orthorhombic TiThB₄ (#65); DFT-PBEsol; average DOS within approximately ±0.4 eV of the Fermi level 0.332 states/eV per atom; G_H 186.5 GPa; Young's modulus E in the Hill approximation 432.2 GPa; Voigt-Reuss-Hill Poisson ratio ν_VRH 0.159; polycrystalline longitudinal elastic wave velocity v_l 7.575 km/s; transverse elastic wave velocity in the polycrystal 4.825 km/s
VCl₃, two-dimensional (2D) nanosheet; BLYP; average DOS within approximately ±0.2 eV of the Fermi level 0.783 states/eV per atom; spin polarization around the Fermi energy 100 %; largest atomic spin magnetic moment 2.053 μ_B
tetragonal Bi₂YO₄Cl (#123), (110) plane strained biaxially by +1.5%; DFT-PBEsol; wavenumber of the lowest-lying optical phonon at the Brillouin zone centre (negative if imaginary) 53.83 1/cm; direction-averaged optical dielectric constant 5.666; mean long-wavelength refractive index 2.380
InGaPAs (P3m1); DFT (LDA); lattice parameter a 4.028 angstrom; lattice parameter c 6.645 angstrom; density 5.165 g/cm³; average nearest-neighbor distance ⟨d_NN⟩ 2.409 angstrom
simple cubic As; DFT (LDA); volume 19.1 Å^3/atom; vs experiment: As (R-3m): volume 21.33 Å³/atom (78 K, diffraction)
tetragonal InAlY₂N₄ (#119); PET-MAD-S 1.6 (machine-learned potential); wavenumber of the lowest-lying optical phonon at the Brillouin zone centre (negative if imaginary) -302.1 1/cm
InTe, two-dimensional (2D) nanosheet; PBE+D4; electron affinity (EA) 4.04 eV
trigonal MoWTe₄ (#164); rev-vdW-DF2; lattice parameter a 3.535 angstrom; lattice parameter c 28.18 angstrom; density 8.608 g/cm³; average nearest-neighbor distance ⟨d_NN⟩ 2.734 angstrom; minimum distance from Te to its nearest neighbors 2.731 angstrom; d_max from Te to its first coordination shell 2.737 angstrom
W3PtS5Se3 (P3m1); r2SCAN+D3(BJ); density 8.287 g/cm³; average nearest-neighbor distance ⟨d_NN⟩ 2.442 angstrom; lattice parameter a 3.243 angstrom; lattice parameter c 25.16 angstrom; mean distance between the platinum site and the 6 closest atoms 2.486 angstrom
rhombohedral AlInN₂ (#166); DFT-PBEsol; density 6.767 g/cm³; average nearest-neighbor distance ⟨d_NN⟩ 2.139 angstrom; lattice parameter a 3.075 angstrom; lattice parameter c 15.27 angstrom; mean distance between the nitrogen site and the 6 closest atoms 2.188 angstrom
monoclinic InAl₂Sc₃N₆ (#12), (001) in-plane biaxial strain of +3%, no out-of-plane cell relaxation; DFT-PBEsol (remark: doubtful); energy relative to the unstrained structure 28.36 meV per atom
InSbSeTe₂, two-dimensional (2D) nanosheet; DFT-PBEsol (remark: without LO-TO splitting); maximum zone-center phonon frequency (no LO-TO splitting) 182 1/cm